First-principles data

Au2B3 (P63/mmc) was studied in LDA (remark: doubtful), where its density of states within about 0.2 eV of the Fermi level equals 0.303 states/eV per atom. Within LDA, CaMnSi (P4/nmm) is found to have a density of states within about 0.2 eV of the Fermi level of 0.759 states/eV per atom, a spin polarisation near the Fermi level of -4.83 % and a largest spin moment on one atom of 1.879 μB. When it is measured, the ordered moment is 3.27 μB (powder, for Mn, neutron diffraction). Within LDA, NiV2 (Fm-3m) is found to have a density of states within about 0.2 eV of the Fermi level of 1.799 states/eV per atom. FeNiB (Ima2) was studied in WC, where its density of states within about 0.2 eV of the Fermi level equals 0.782 states/eV per atom, its spin polarisation near the Fermi level equals -32.77 % and its largest spin moment on one atom equals 1.793 μB. LaFe2P2 (I4/mmm) was studied in r2SCAN, where its density of states within about 0.2 eV of the Fermi level equals 0.680 states/eV per atom. MoGeSi (Cmmm) (uniaxially strained by -2.4% along [001]) was studied in revPBE, where its density of states within about 0.2 eV of the Fermi level equals 0.159 states/eV per atom. Within PBEsol, In$_{2}$Ga$_{2}$N$_{3}$As (R3m) is found to have a density of states within about 0.2 eV of the Fermi level of 0.182 states/eV per atom. Al$_{2}$AsN (P4/mmm) was studied in LDA (VWN), where its density of states within about 0.2 eV of the Fermi level equals 0.171 states/eV per atom and its mean Fermi velocity equals 3.741 10⁵ m/s.